GaSiTe₃ (P-31m), start: HSE06
functional: G0W0 from HSE06
least direct gap by G0W0 from HSE06: 0.85 eV
excess of the least direct gap over the band gap by G0W0 from HSE06: 0.31 eV

orthorhombic TbVO₃
functional: r2SCAN
remark: 4f moments left out; the magnetic order is undecided
net magnetic moment: 0.00 μB per atom

FeF2 (P42/mnm)
functional: HSEsol
calculated band gap: 3.43 eV

CaDy₄Zn₅ (P4/mmm)
functional: linear response in r²SCAN
electron-phonon coupling λ: 0.60

ordered Mg₀.₅Zn₀.₅S (Pna2₁)
functional: HSE06
calculated band gap: 4.08 eV

Ba2Bi (I4/mmm)
functional: r²SCAN+rVV10
volume: 44.3 Å³ per atom

α-Bi₂O₂(SeO₃)
functional: HSE06
calculated band gap: 4.13 eV

Ba₂TiOF₆ (Cc), element: O
functional: BSE on r²SCAN
depth of the O K edge's first peak under the conduction band by the Bethe-Salpeter equation: 4.3 eV
linear dichroism of the O K edge: 4.22 Mb

TiTa4B6 (Cmmm)
functional: r2SCAN
formation energy: -0.94 eV per atom

Sc2TiPt3 (Immm)
functional: r2SCAN
net magnetic moment: 0.00 μB per atom

RbCu₃Se₂ (P-3m1)
functional: HSE06
calculated band gap: 2.65 eV

TiGeO₄ (Cmmm)
functional: r²SCAN with independent particles and HSE06's gap, at long wavelengths
long-wave birefringence by independent particles: 0.164
long-wave refractive index by independent particles: 2.19

HfSiO4 (I41/amd), temperature: 300, grain: 1
functional: r2SCAN
lattice thermal conductivity along c at 300 K by the Boltzmann equation in r2SCAN: 22.16 W/(m K)
experiment: thermal conductivity 11 W/(m K) (polycrystal, 295 K)

Mg(BrO3)2·H2O (P21/c), (011) surface
functional: r2SCAN
surface energy: 0.16 J/m²

SrSn(PO₄)₂(3 1 1) surface (C2/c)
functional: r2SCAN
surface energy: 0.81 J/m²

ordered LiTa₀.₇₅Nb₀.₂₅O₃ (R3)
functional: r²SCANh
calculated band gap with spin-orbit coupling: 4.98 eV
density: 6.80 g/cm³
energy above competing phases: 1 meV/atom
experiment: LiTa0.75Nb0.25O3 (alloy, R3c): band gap 4.18 eV (diffuse reflectance)